formula & symmetry & system & functional & remark & result & experiment \\
\hline
Ta$_3$NbO$_6$ & P$\bar{1}$, no. 2 & uniaxial strain ε = -2.4% along [100] & DFT (r2SCAN) & - & volume 13.5 Å³/atom & - \\
KTlCdSnSe$_4$ & I222, no. 23 & fixed KTlCdSnTe$_4$ cell & hybrid DFT (HSE06) & - & computed band gap 2.75 eV & - \\
CsRbV$_2$N$_4$ & F$\bar{4}$3m, no. 216 & - & DFT (PBEsol) & - & computed smallest direct gap 0.577 eV & - \\
GePtO4 & I41md & - & DFT (PBEsol) & doubtful & mean electronic relative permittivity 7.394; long-wavelength refractive index (mean over directions) 2.719 & - \\
Rn & Fm-3m & - & HSE06+BSE & - & binding energy of the lowest direct exciton 1.140 eV; energy of the lowest bright exciton 4.932 eV; refractive index at 589 nm with excitons 1.716 & - \\
Na$_2$InBiCl$_6$ & R3, no. 146 & - & hybrid DFT (HSE06) & - & volume 30.0 Å³/atom & - \\
rhombohedral LaCuO$_3$ & - & - & DFT (PBEsol) & - & computed band gap 0.00 eV & - \\
ZnCd$_5$Se$_3$Te$_3$ & Pm, no. 6 & - & SevenNet-0 (machine-learned potential) & without LO-TO splitting & top optical phonon 170 cm-1 & - \\
CsCuAs & C2/m, no. 12 & ε$_{biax}$ = -0.5% in the (100) plane & PET-OMAD-S (machine-learned potential) & - & energy relative to the unstrained cell 0.264 meV/atom; mean in-plane stress, positive in tension -0.285 GPa & - \\
VSnS$_2$Se$_2$ & Pm, no. 6 & ε$_{biax}$ = +4.5% in the (100) plane & rev-vdW-DF2 & - & density of states within about 0.2 eV of the Fermi level 0.580 states/eV per atom; spin polarisation near the Fermi level 22.36 %; largest spin moment on one atom 0.693 μB; energy relative to the unstrained cell 29.13 meV/atom; mean in-plane stress, positive in tension 4.436 GPa & - \\
lutetium lithium fluoride & I4$_1$/a, no. 88 & - & DFT (r2SCAN) & - & lattice constant a 5.109 Å; lattice constant c 10.54 Å; density 6.227 g/cm³; mean distance to the nearest neighbour 1.932 Å & a = 5.13, c = 10.55 Å, density 6.19 g/cm³ (scheelite, single crystal) \\
TlSeS & P21/c & - & DFT (PBEsol) & - & hole mass (harmonic mean over directions) 0.437 m_e & - \\
Sr$_2$ZrSnO$_6$ & P2$_1$/c, no. 14 & - & rigid-ion Morse (force field) & - & volume 13.7 Å³/atom & - \\
GaPd$_6$Te & P4/mmm, no. 123 & - & optB88-vdW & - & density of states within about 0.2 eV of the Fermi level 0.649 states/eV per atom & - \\
Co$_2$Ag$_2$Cu$_3$ & R3m, no. 160 & - & DFT (r2SCAN) & - & volume 13.2 Å³/atom & - \\
Ga3Al3P4N2 & P3m1 & - & HLE17 & - & mean electron mass 0.20 m_e & - \\
Ta$_2$SnTe$_4$ & Imm2, no. 44 & - & DFT (PBEsol) & - & density of states within about 0.2 eV of the Fermi level 0.241 states/eV per atom & - \\
NiAgCu5 & R3m & +2% biaxial strain in the (0001) plane & MS1 & - & density of states within about 0.2 eV of the Fermi level 0.448 states/eV per atom & - \\
Y3Lu3Ta2O14 & C2 & - & DFT (r2SCAN) & - & shortest distance from O to its first shell of neighbours 1.924 Å; longest distance from O to its first shell of neighbours 2.378 Å & - \\
Fe2AgGa3 & P4/mmm & spins alternating (110) planes & DFT (r2SCAN) & - & density of states within about 0.4 eV of the Fermi level 0.507 states/eV per atom; largest spin moment on one atom 2.248 μB & - \\
C$_5$H$_4$Br$_2$OS$_2$ & C2/c, no. 15 & - & DFT-LDA & - & computed smallest direct gap 2.471 eV & - \\
InSbF6 & C2/m & +3% uniaxial strain along [100] & DFT-LDA & - & hole mass (harmonic mean over directions) 0.999 m_e & - \\
Ir$_2$NbGe$_2$ & I4/mmm, no. 139 & fixed Co$_2$NbGe$_2$ cell & DFT (r2SCAN) & - & computed band gap 0.00 eV & - \\
zirconium tin carbide MAX phase & - & - & hybrid DFT (HSE06) & - & computed band gap 0.00 eV & - \\